Simulation summary

HSE06@PBE predicts that InGaO2 in R3m has a calculated band-gap energy of 0.6 eV. PBEsol predicts that tetragonal rutile SnO2 has a calculated band-gap energy of 0.6 eV. Experimentally, it has a band gap of 3.5 eV (approximate). LAK gives GaAlO3 in R3c a calculated band-gap energy of 4.9 eV. Experiment gives GaAlO3 (alloy, R-3c) a band gap of 6.45 eV (film, XPS energy-loss onset). LDA gives CdHgTe2 in P-6m2 (at 1 GPa) a calculated band-gap energy of 0.0 eV. HSE06 gives ZrPtS4 in P2/m (+0.8% biaxial strain in the (100) plane) a calculated band-gap energy of 1.2 eV. PBEsol gives Lu4TiO4Se4 in C2/m (remark: doubtful: the gap is so narrow that the bands may be crossed or inverted) a calculated band-gap energy of 0.1 eV. HSE06@PBE predicts that rutile GeO2 in P42/mnm has a calculated band-gap energy of 3.4 eV. Measurements on it find a band gap of 4.68 eV (rutile). HSE06@PBE predicts that Y2GeSnO7 in Cm (-1.5% biaxial strain in the (010) plane) has a calculated band-gap energy of 5.1 eV. HSE06@PBE predicts that a sheet of AlCl3 (-1% biaxial strain in its plane) has a calculated band-gap energy of 7.1 eV. PBE+U predicts that CdZnS2 in P3m1 (-3% biaxial strain in the (11-20) plane, other dimensions held) has a calculated band-gap energy of 1.6 eV. GW (G0W0@PBE) gives antifluorite Li2Se in Fm-3m a calculated band-gap energy of 4.5 eV. GW (G0W0@PBE) gives KI in Fm-3m a calculated band-gap energy of 6.0 eV. When it is measured, the band gap is 6.0 eV (rocksalt).